Calculated properties

Crystal, Space group, System, Functional, Remark, Result, measured
ordered Cd0.25Mg0.75S0.5Te0.5, "Pm, monoclinic", +1.5% (001) biaxial strain, DFT-PBEsol, -, lowest q = 0 optical phonon frequency ν_opt (minus sign if imaginary) 39.03 cm⁻¹, -
MgSnBr6, "R-3, rhombohedral", +3% (0001) biaxial strain, evGW@r2SCAN, -, theoretical lowest direct bandgap 3.471 eV, -
ordered Mg0.4Zn0.6S0.6Se0.4, "R3m, rhombohedral", -, vdW-DF3-opt2, -, volume per atom 22.1 Å3/atom, -
Cs3RbK2Au3Cl3, Cm, -, DFT-PBEsol, -, "orientationally averaged electronic relative permittivity ε_r,∞ 3.221; directionally averaged long-wavelength refractive index 1.795", -
Y6Ru4AgAu, "I4/mmm, tetragonal", -, DFT-PBEsol, -, incompressibility 107 GPa, -
Ti4LiAg, "P4/mmm, tetragonal", -, DFT-PBEsol, -, density 4.891 g/cm^3; mean distance to the closest neighbouring atom 2.764 Å; lattice constant a 2.808 Å; unit-cell parameter c 13.19 Å; average Li-site bond length (12 nearest neighbors) 3.094 Å, -
HfTiN2S, "I4mm, tetragonal", +1% (001) biaxial strain, DFT-PBEsol, without LO-TO splitting, ω_max(Γ) 659 cm⁻¹, -
ordered Ge0.8Sn0.2S0.2Se0.8, "R3m, rhombohedral", uniaxially strained by +2.25% along [1-100], DFT-r2SCAN, -, lowest q = 0 optical phonon frequency ν_opt (minus sign if imaginary) 34.05 cm⁻¹, -
Ni2GaAl, P4/mmm, -, vdW-DF-cx, -, theoretical E_g 0.00 eV, -
Na4ZnAsP, "R3m, rhombohedral", -, SCAN, -, electron effective mass 0.21 m_0, -
Al2GaN3, P-3m1, -, PBEsol0, -, theoretical E_g 4.73 eV, "Al2GaN3 (alloy, P63mc): band gap = 4.87 eV (film, optical transmittance and reflectance)"
LaLuCo2Si2, "Imma, orthorhombic", -, DFT-HSE06, -, volume per atom 18.5 Å3/atom, -